First-principles data

[PBE+D4] AgLiClBr (P3m1) (remark: without LO-TO splitting): maximum zone-center phonon frequency (no LO-TO splitting) = 242 1/cm
[PET-OMat-S (machine-learned potential)] FePtNi6 (Pmm2), +1.5% biaxial strain in the (001) plane: cell volume per atom = 11.8 Å^3/atom
[LDA] Mn2FeCo (Pmmm), +1.5% biaxial strain in the (001) plane: total magnetic moment per atom = 1.58 μ_B/atom
[PET-OMat-S (machine-learned potential)] WMo (R-3m): cell volume per atom = 16.4 Å^3/atom
[PBEsol] ordered Mg0.5Zn0.5O (I4_1/amd), +1% [100] uniaxial strain, lateral dimensions fixed: frequency of the lowest Γ-point optical mode (negative values denote imaginary frequencies) = 152.1 1/cm, direction-averaged optical dielectric constant = 4.214, long-wavelength refractive index n∞ averaged over polarisation directions = 2.053
[HSE06] perovskite cesium cadmium fluoride: calculated bandgap energy = 5.16 eV
[optB88-vdW] cubic STO, under uniaxial strain of -1% in the [001] direction: cell volume per atom = 12.1 Å^3/atom; vs expt.: unstrained SrTiO3 (Pm-3m): volume = 11.91 Å³/atom (diffraction)
[PBEsol] TaWMo2N4 (P3m1), under uniaxial strain of -1% in the [0001] direction: cell volume per atom = 10.0 Å^3/atom